PET-MAD-S 1.6 (machine-learned potential) run on zinc-blende GaN finished: volume = 11.4 Å^3/atom; vs experiment: GaN (P63mc): volume = 11.52 Å³/atom (diffraction)